First-principles data

DFT-PBE run on Cl₅Li₂Lu in I4/m, (100)-oriented surface, 8.1 Å thick finished: electron affinity = 3.83 eV
DFT-r2SCAN run on rutile GeO₂ in P4₂/mnm, (001)-oriented surface, 7.2 Å thick finished: electron affinity = 6.30 eV
DFT-PBE run on wurtzite OZn, (101̄0)-oriented surface, 11.4 Å thick finished: electron affinity = 4.92 eV [measured: electron affinity 4.6 eV ((10-10) face)]
PBE+D3(BJ) run on Ga₂SSe in P3m1, atomically thin sheet, 2 layers thick (remark: doubtful) finished: electron affinity = 3.73 eV
PBE+D3(BJ) run on Sb₂Se₂SnTe₂ in R3m, atomically thin sheet, thickness 1 layer (remark: doubtful) finished: electron affinity = 4.61 eV
HSE06@PBE run on CdTe, (110) film, about 12 Å thick, with Se for the outermost Te finished: electron affinity = 4.26 eV
DFT-PBE run on Li₂NaO₂Rb in Pmn2₁, (100)-oriented surface, 5.2 Å thick finished: electron affinity = 1.34 eV
DFT-PBE run on Al₄GaP₅ in I4̄m2, (100)-oriented surface, 5.8 Å thick finished: electron affinity = 5.10 eV